DFT results

## Ag$_2$CdSiSe$_2$Te$_2$ (C2)
r²SCAN results
volume: 28.5 Å³ per atom

## Ta$_2$Si (I4/mcm), +2.4% uniaxial strain along [100]
OFR2 results
volume: 16.0 Å³ per atom

## PtIr$_2$Cu$_3$ (P$\bar{6}$m2)
r²SCAN results
volume: 13.3 Å³ per atom

## LaHfNbO$_6$ (P$\bar{3}$1c), -0.5% biaxial strain in the (0001) plane
SevenNet-l3i5+D3(BJ) (machine-learned potential) results
volume: 14.3 Å³ per atom

## EuIrGe$_2$ (R$\bar{3}$m)
optB86b-vdW+U results
volume: 20.5 Å³ per atom

## VCr$_7$ (Pm$\bar{3}$)
HISS results
volume: 11.4 Å³ per atom

## Ba$_2$RhPd (R3m), +0.75% uniaxial strain along [1-100]
PET-OMAD-S (machine-learned potential) results
volume: 37.1 Å³ per atom

## ordered Ga$_{0.25}$Al$_{0.75}$As$_{0.25}$Sb$_{0.75}$ (P3m1), +1.2% uniaxial strain along [0001]
r²SCAN results
volume: 28.0 Å³ per atom

## CsNO$_3$ (R3m)
HSE12s results
volume: 21.4 Å³ per atom
experiment: CsNO3 (P31): volume 17.70 Å³/atom (diffraction)

## zinc blende HgSe, -0.5% uniaxial strain along [111]
r2SCAN+rVV10 results
volume: 29.2 Å³ per atom
experiment: unstrained HgSe (F-43m): volume 28.07 Å³/atom (diffraction)

## LaRu$_2$GeSi (I4mm)
r²SCAN results
volume: 18.3 Å³ per atom

## ScIrGa2 (Cmcm), at 3 GPa
r2SCAN+SOC results
volume: 16.3 Å³ per atom

## Zr$_4$Fe$_2$Pd$_2$Bi$_3$Sb (C2)
PET-OMat-S (machine-learned potential) results
volume: 21.2 Å³ per atom

## ZrTa$_3$Zn$_2$ (Fmm2)
PBEsol results
volume: 16.9 Å³ per atom

## AgPO$_3$ (C2/m)
LDA results
volume: 10.5 Å³ per atom
experiment: AgPO3 (P21/c): volume 13.11 Å³/atom (diffraction)

## La$_2$AuSi$_3$ (P$\bar{6}$m2)
PET-OMat-S (machine-learned potential) results
volume: 22.6 Å³ per atom

## SrMg (Pm$\bar{3}$m)
TM results
volume: 35.4 Å³ per atom

## Cu2CdGeSSe3 (Cm), at a pressure of 4 GPa
PBEsol results
volume: 20.7 Å³ per atom

## ScIn$_4$GaN$_6$ (C2/m)
r²SCAN results
volume: 11.9 Å³ per atom

## Sc$_2$SeO (R$\bar{3}$m)
SOGGA results
volume: 14.8 Å³ per atom

## CdGa$_2$Se$_4$ (P$\bar{4}$2m)
AM05 results
volume: 25.8 Å³ per atom
experiment: CdGa2Se4 (I-4): volume 25.28 Å³/atom (diffraction)

## Cu$_2$GeS$_2$Se (Imm2), -1% biaxial strain in the (001) plane
PBEsol results
volume: 18.8 Å³ per atom

## double perovskite Ba$_2$LuTaO$_6$
HSE06 results
volume: 14.7 Å³ per atom

## K$_2$YBiSe$_3$S (Pm)
PET-OMat-S (machine-learned potential) results
volume: 29.6 Å³ per atom